* ordered Mg0.25Zn0.75O in I-42m, +3% isotropic strain within the (100) plane: PBE volume 12.4 Å³/atom
* NiRhFe2 in P4/mmm, ε_[001] = -0.75%, uniaxial: PBE mean transverse strain 0.267 %
* GaAl3N4 in P3m1: GW (G0W0 from PBE) calculated band gap 5.02 eV [lab value: Al0.75Ga0.25N (alloy, wurtzite, P63mc): band gap 5.25 eV (film, 300 K, deep-UV photoluminescence)]
* Ba2LaTaO6 in Amm2: PBE calculated smallest direct gap 2.734 eV
* GaTlCu2S4 in I-4: LDA (remark: without LO-TO splitting) highest zone-center phonon 336 cm-1
* HgCdSTe in P3m1: PBEsol formation energy -0.26 eV/atom
* SnRbCsI6 in F-43m: PBEsol volume 42.3 Å³/atom
* WFe3O6 in P-1: r2SCAN magnetic moment 0.00 μB/atom
* Al4PtCoCu2 in Cmmm, -1% isotropic strain within the (100) plane: PBEsol longest distance from Pt to its first shell of neighbours 2.993 Å, strain normal to the (100) plane 1.639 %
* ordered Sn0.5Ge0.5O2, two-dimensional crystal: rSCAN calculated band gap 3.54 eV
* LuPtSn in P-62m, +1% biaxial strain in the (0001) plane: r2SCAN strain normal to the (0001) plane -1.233 %
* macedonite (TiPbO3), P = 7.5 GPa: PBEsol (remark: without LO-TO splitting) highest zone-center phonon 593 cm-1 [lab value: TiPbO3 (tetragonal, P4mm) at ambient pressure: highest zone-centre phonon 794 cm⁻¹ (single crystal, A1(LO3) mode, Raman)]
* SnGeSi2O8 in C2: LDA (remark: doubtful: it relaxed to a cell whose proportions differ from the given one's by over 8%) electron effective mass 0.52 m_e
* Hg2Pb2SeTe3 in Cm, under uniaxial strain of +2.4% in the [010] direction, other dimensions fixed: PBE energy relative to the unstrained cell 2.696 meV/atom, uniaxial stress, positive in tension 1.001 GPa
* Ga2InP3 in P3m1: PBEsol+D3(BJ) volume 21.6 Å³/atom
* Zr2SrBaO6 in Cmcm, -1.6% isotropic strain within the (001) plane: r2SCAN lattice constant a 8.170 Å, lattice constant b 8.232 Å, lattice constant c 8.412 Å, density 5.910 g/cm³, mean distance to the nearest neighbour 2.205 Å, shortest distance from O to its first shell of neighbours 2.072 Å
* ordered Si0.5Sn0.5 in C2/c, -0.5% isotropic strain within the (001) plane: PBE (remark: without LO-TO splitting) highest zone-center phonon 460 cm-1
* Ge3Sn2SiN8 in Pm: PBEsol electron effective mass 0.23 m_e
* IrTaS4 in P2/m: PBEsol calculated band gap 0.00 eV
* Zn3BeS4 in P3m1: PBEsol elastic constant C13 47.99 GPa, elastic constant C33 167.2 GPa, elastic constant C44 32.30 GPa, Poisson's ratio (Hill average) 0.301, longitudinal speed of sound in a polycrystal 5.857 km/s, transverse speed of sound in a polycrystal 3.126 km/s
* CoIrRuW in Pmmm, ε_[100] = +1.5%, uniaxial: MACE-MPA-0 (machine-learned potential) energy relative to the unstrained cell 3.102 meV/atom, uniaxial stress, positive in tension 5.107 GPa
* pyrite-type RuTe2, +2% isotropic strain within the (001) plane: B3LYP calculated smallest direct gap 1.440 eV
* Zn3SeTe2 in P-3m1: LDA density of states within about 0.2 eV of the Fermi level 0.417 states/eV per atom
* Ni2Co3Fe3 in Pmmm: r2SCAN (remark: doubtful: it includes the strain energy of another functional's geometry) formation energy -0.06 eV/atom